1. monoclinic SnSiO₄ in Pc, No. 7, (001) in-plane biaxial strain of +3%: DFT-r2SCAN longest O bond length in the first coordination shell 1.628 Å, ε_⊥ (normal to the (001) plane) -1.396 %
2. WRu in P-6m2: DFT-PBEsol unit cell dimension a 2.755 Å, unit-cell parameter c 4.423 Å, density 16.28 g cm⁻³, nearest-neighbor distance averaged over all atoms 2.724 Å
3. monoclinic Sn₈S₃Se₃Te₂ in Pm, No. 6: rev-vdW-DF2 formation energy per atom -0.4 eV/atom
4. monoclinic FeCo₃B₄ in Pm, No. 6, +1.5% uniaxial deformation along [001], cell otherwise fixed: DFT-PBE net spin moment 0.1 μB per atom
5. orthorhombic Mg₃ZnO₄ in Pmmm, No. 47: DFT-PBE cell volume per atom 10 Å³ per atom
6. trigonal MgZnO₂ in P3m1, No. 156, ordered P3m1 structure with 17% unlike-atom pairs: DFT-PBE ΔE relative to the P3m1 ordered structure (33% unlike pairs) 2.282 meV atom⁻¹
7. monoclinic HfZrAs₂P₂ in Pm, No. 6, ε_[100] = +1.2%, uniaxial: DFT-PBE longest As bond length in the first coordination shell 2.961 Å, mean transverse normal strain -0.298 %
8. Mo2SSe3 in P-3m1, P-3m1 order with 5% unlike pairs: PBE+D3(BJ) ΔE vs. P-6m2 order -1.292 meV atom⁻¹
9. In₂SeS, 2D slab, biaxially strained in plane by +2%: DFT (LDA) (remark: doubtful) ionization potential 6.3 eV
10. Au in Fm-3m: DFT-PBE unit cell dimension a 4.156 Å, density 18.23 g cm⁻³, nearest-neighbor distance averaged over all atoms 2.939 Å; vs experiment: a = 4.079 Å (fcc, 298 K, X-ray diffraction), density = 19.32 g/cm³ (fcc, 273 K)
11. cubic La₂O₃ in Ia-3, No. 206: DFT-r2SCAN hole conductivity effective mass (directional harmonic mean) 1.769 mₑ
12. tetragonal Cs₂SnBrClI₄ in I4mm, No. 107: DFT (LDA) cell volume per atom 36 Å³ per atom
13. 2H-GaAs, ε_[0001] = +2.4%, uniaxial: GFN1-xTB (tight binding) (remark: without LO-TO splitting) highest Γ-point phonon frequency 214 cm^-1; vs experiment: GaAs (P63mc): highest zone-centre phonon = 267 cm⁻¹ (nanostructure, Raman scattering at room temperature)
14. monoclinic Ga₈P₇Sb in Cm, No. 8: PET-OMat-S (machine-learned potential) θ_D from the mean sound velocity 375.9 K
15. orthorhombic SrCaRu₂O₆ in Imm2, No. 44: SevenNet-l3i5 (machine-learned potential) frequency of the lowest Γ-point optical mode (negative values denote imaginary frequencies) 30.94 cm^-1
16. hexagonal Ga₂PCl in P-6m2, No. 187: HSE03 calculated E_gap 1.2 eV
17. hexagonal VPt₆Si₆ in P6/mmm, No. 191, under 10 GPa pressure: DFT-PBEsol cell volume per atom 14 Å³ per atom
18. rhombohedral CaPbF₄ in R-3m, No. 166, (0001) in-plane biaxial strain of +2%: PET-MAD-S 1.6 (machine-learned potential) cell volume per atom 16 Å³ per atom
19. SnPtSe4 in C2/m: PBE+D3(BJ) unit cell dimension a 12.74 Å, cell parameter along the b axis 3.810 Å, unit-cell parameter c 6.578 Å, density 7.604 g cm⁻³, nearest-neighbor distance averaged over all atoms 2.563 Å, interaxial angle β in the conventional cell 120.6 °
20. SnSiC2 in P3m1: DFT-PBEsol average electron effective mass 0.37 mₑ
21. Zn5S2SeTe2 in R3m: DFT (LDA) average electron effective mass 0.10 mₑ
22. BeZnSeTe in P3m1: DFT-HSE06 calculated direct band gap 2.024 eV
23. tetragonal NbAg in P4/nmm, No. 129, (001) in-plane biaxial strain of +1%: DFT-r2SCAN cell volume per atom 18 Å³ per atom
24. cubic PbTiO₃ in Pm-3m, No. 221, starting symmetry: Pmmm: DFT-PBE calculated E_gap 1.6 eV
25. InGa2P3 in P3m1, +1.5% biaxial strain in the (0001) plane: PBEsol+D3(BJ) hole conductivity effective mass (directional harmonic mean) 0.193 mₑ, strain-induced change in total energy 5.122 meV atom⁻¹, mean in-plane stress (negative in compression) 2.501 GPa
26. monoclinic InAlNSb in Cm, No. 8: PET-MAD-S 1.6 (machine-learned potential) (remark: doubtful: it relaxed to a cell whose proportions differ from the given one's by over 8%; without LO-TO splitting) highest Γ-point phonon frequency 693 cm^-1
27. 2H-AuAlO2 in P63/mmc, +1% biaxial strain in the (0001) plane: DFT-PBEsol unit cell dimension a 2.935 Å, density 9.317 g cm⁻³, nearest-neighbor distance averaged over all atoms 1.983 Å, minimum first-shell distance around Al 1.938 Å, longest Al bond length in the first coordination shell 1.938 Å, ε_⊥ (normal to the (0001) plane) -0.419 %
28. monoclinic Mo₃CrN₄ in C2/m, No. 12: AM05 net spin moment 0.0 μB per atom
29. hexagonal GaTe: DFT (LDA) electronic DOS in a window of about ±0.2 eV centered on the Fermi energy 0.017 states/eV per atom
30. trigonal GeO₂ in P-3m1, No. 164: GW (G0W0@LDA) calculated direct band gap 5.300 eV; vs experiment: GeO2 (rutile, P42/mnm): band gap = 4.68 eV (10 K, optical absorption)
31. rhombohedral Na₂SbNbO₆ in R-3, No. 148: DFT-PBEsol (remark: doubtful) average electron effective mass 0.48 mₑ
32. hexagonal Th₂CoAu₃ in P-6m2, No. 187: DFT-r2SCAN cell volume per atom 22 Å³ per atom